DFT results

Ca2GeO4 (Fddd); PBEsol0; atomic volume 13.6 A^3/atom; vs measured: Ca2GeO4 (Pnma): volume = 14.46 Å³/atom (295 K, diffraction)
Sr4SnO6 (R-3c), tin-site antimony, 1 out of 4; DFT (r2SCAN); net spin magnetic moment per cell 1 Bohr magnetons; maximum atom-resolved spin moment 0.187 Bohr magnetons
PbCu2O2 (I41/amd); DFT (r2SCAN) (remark: doubtful); hole eff. mass (directional harmonic avg.) 1.007 m₀
Ba2TaNbO6 (Fm-3m); HSEsol; electronic density of states near the Fermi level (within about 0.4 eV) 0.228 states/eV per atom
Cd2HgZn3S6 (Pm); WC; E_f -0.73 eV per atom
SnZrCl6 (R-3), tin-site aluminum, 1 out of 4; DFT (r2SCAN) (remark: doubtful); substitution energy E_sub -0.62 eV
SrCa5Se6 (P-62m); DFT (r2SCAN); E_f -2.17 eV per atom
BaOsF6 (R-3), (11-20) facet, slab thickness = 7.5 Å; HISS; net magnetization 0.25 Bohr magnetons per atom
CaLaPt4In2 (P-6m2), Fe substituting for Pt (next to 3 Ca, 3 In, 1 La and 4 Pt), 1 in 16; rev-vdW-DF2 (remark: doubtful: it includes the strain energy of another functional's geometry); substitution energy E_sub 2.09 eV
Ti2CuH2 (I4/mmm), (1 0 0) facet, slab thickness = 7.8 Å; DFT (r2SCAN); film thickness measured between the outermost atomic centers 6.733 Å; shortest interatomic distance 1.834 Å
Mg8La, (110) film, about 14 Å thick ({100} on the underlying cubic axes), with Cd for the outermost Mg; DFT (r2SCAN); electronic density of states near the Fermi level (within about 0.2 eV) 0.479 states/eV per atom
InGa2AlS6 (C2/c), neutral S vacancy (next to 1 Al, 1 Ga and 1 In), 40-atom cell, from the pure elements; DFT (PBEsol); formation energy E_f 2.00 eV
Pt6Pd4Si5 (C2), platinum-site nickel (site 5 of 6), 1 out of 12; DFT (r2SCAN); substitution energy E_sub 0.70 eV
Ir4Ni5 (I4/mmm), neutral vacancy on the iridium sublattice, calculated in a cell of 27 atoms; MS1; electronic density of states near the Fermi level (within about 0.4 eV) 1.345 states/eV per atom
WIrRhAl (I4/mmm); PBEsol+DMFT; largest paramagnetic-state d-shell local moment at long times 0.045 Bohr magnetons; largest instantaneous d-shell magnetic moment 1.195 Bohr magnetons; QP mass enhancement 1.028
Ta5BGe3 (P63/mcm); DFT (PBEsol); electronic density of states near the Fermi level (within about 0.4 eV) 0.423 states/eV per atom